First-principles data

r2SCANh gives Bi3Y12AsO28 in No. 12 a net magnetization of 0.00 μB/atom. DFT-r2SCAN predicts that Pt7Cu intermetallic in No. 225 has a net magnetization of 0.00 μB/atom. DFT-r2SCAN gives AgPb4 intermetallic in No. 68 a net magnetization of 0.00 μB/atom. DFT-r2SCAN gives the scandium tin phosphide Sc2SnP in No. 166 a net magnetization of 0.00 μB/atom. DFT-r2SCAN gives CrAl3 in I4/mmm a net magnetization of 0.00 μB/atom. DFT-r2SCAN gives Pr4Ni3Zn intermetallic in No. 25 (remark: 4f moments left out) a net magnetization of 0.00 μB/atom. DFT-r2SCAN predicts that the neodymium nickel germanide NdNiGe2 in No. 63 (remark: 4f moments left out) has a net magnetization of 0.00 μB/atom. r2SCAN+rVV10 gives TiTa3O6 in R-3 a net magnetization of 0.00 μB/atom. DFT-r2SCAN predicts that the zinc indium aluminum oxide ZnInAlO4 in No. 74 has a net magnetization of 0.00 μB/atom. DFT-r2SCAN gives GdFeO3-type monostrontium ruthenate a net magnetization of 0.40 μB/atom. When it is measured, the saturation moment per atom is 0.32 μB (orthorhombic perovskite, single crystal, magnetization). r2SCAN+rVV10 gives ZrHg7As16 in C2 a net magnetization of 0.00 μB/atom. r2SCAN+rVV10 gives SiAs4Se8 in No. 81 a net magnetization of 0.00 μB/atom.